Calculated properties

According to r2SCAN, at 300 K with vibrations, Pt2HfO6 (Pnnm) has a vibrationally corrected r²SCAN volume at room temperature of 11.45 Å³ per atom.
As measured, LaOF (R-3m) has a volume of 15.96 Å³/atom (diffraction). According to r2SCAN, at 300 K with vibrations, rhombohedral LaOF has a vibrationally corrected r²SCAN volume at room temperature of 16.16 Å³ per atom.
At the r2SCAN, at 300 K with vibrations level, Ni5O4S (P63/mmc) shows a vibrationally corrected r²SCAN volume at room temperature of 10.03 Å³ per atom.
At the r2SCAN, at 300 K with vibrations level, ZrSn3O8 (Immm) shows a vibrationally corrected r²SCAN volume at room temperature of 12.40 Å³ per atom.
Experiment gives La4Ti3O12 (R-3) a volume of 12.33 Å³/atom (diffraction). According to r2SCAN, at 300 K with vibrations, La4Ti3O12 (R-3) has a vibrationally corrected r²SCAN volume at room temperature of 12.48 Å³ per atom.
At the r2SCAN, at 300 K with vibrations level, Dy5Mg24 (I-43m) shows a vibrationally corrected r²SCAN volume at room temperature of 24.84 Å³ per atom.
According to r2SCAN, at 300 K with vibrations, BeZn2GeP2Se2 (P-4m2) has a vibrationally corrected r²SCAN volume at room temperature of 20.07 Å³ per atom.
According to r2SCAN, at 300 K with vibrations, MgP2N4 (R-3) has a vibrationally corrected r²SCAN volume at room temperature of 10.86 Å³ per atom.
According to r2SCAN, at 300 K with vibrations, HfCu (P4/nmm) has a vibrationally corrected r²SCAN volume at room temperature of 16.83 Å³ per atom.
According to r2SCAN, at 300 K with vibrations, YAl(BO3)2 (R-3) has a vibrationally corrected r²SCAN volume at room temperature of 9.83 Å³ per atom.
At the r2SCAN, at 300 K with vibrations level, Hf2TiTaAl3 (P6mm) shows a vibrationally corrected r²SCAN volume at room temperature of 17.76 Å³ per atom.
According to r2SCAN, at 300 K with vibrations, fergusonite GdNbO4 has a vibrationally corrected r²SCAN volume at room temperature of 12.86 Å³ per atom.
According to r2SCAN, at 300 K with vibrations, Zr2NbAl (Cmcm) has a vibrationally corrected r²SCAN volume at room temperature of 19.97 Å³ per atom.
At the r2SCAN, at 300 K with vibrations level, Ca3MgPd2Ag (Cmcm) shows a vibrationally corrected r²SCAN volume at room temperature of 24.34 Å³ per atom.
When LuBO3 (R-3c) is measured, the volume is 11.31 Å³/atom (diffraction). According to r2SCAN, at 300 K with vibrations, calcite-type LuBO3 has a vibrationally corrected r²SCAN volume at room temperature of 11.35 Å³ per atom.
At the r2SCAN, at 300 K with vibrations level, NbCu3 (Cmcm) shows a vibrationally corrected r²SCAN volume at room temperature of 13.22 Å³ per atom.
At the r2SCAN, at 300 K with vibrations level, LaSbSiO6 (P-31c) shows a vibrationally corrected r²SCAN volume at room temperature of 12.73 Å³ per atom.
In experiments on CoAs (Pnma), the volume is 13.52 Å³/atom (diffraction). According to r2SCAN, at 300 K with vibrations, modderite (CoAs) has a vibrationally corrected r²SCAN volume at room temperature of 13.37 Å³ per atom.
Experimentally, Li2CuP (P-3m1) has a volume of 13.68 Å³/atom (diffraction). At the r2SCAN+rVV10, at 300 K with vibrations level, Li2CuP (F-43m) shows a vibrationally corrected r²SCAN volume at room temperature of 12.08 Å³ per atom.
According to r2SCAN, at 300 K with vibrations, MgPt3O6 (Cmmm) has a vibrationally corrected r²SCAN volume at room temperature of 11.32 Å³ per atom.
According to r2SCAN, at 300 K with vibrations, LaNiC (P42/mmc) has a vibrationally corrected r²SCAN volume at room temperature of 17.43 Å³ per atom.
According to r2SCAN, at 300 K with vibrations, Pm3Pd20P6 (Fm-3m) has a vibrationally corrected r²SCAN volume at room temperature of 16.08 Å³ per atom.
Measurements on Si2ON2 (Cmc21) find a volume of 11.82 Å³/atom (diffraction). At the r2SCAN, at 300 K with vibrations level, Si2ON2 (Cmc21) shows a vibrationally corrected r²SCAN volume at room temperature of 11.96 Å³ per atom.
According to r2SCAN, at 300 K with vibrations, Rb2Ba2Mg7Ga4F24 (Fd-3m) has a vibrationally corrected r²SCAN volume at room temperature of 14.02 Å³ per atom.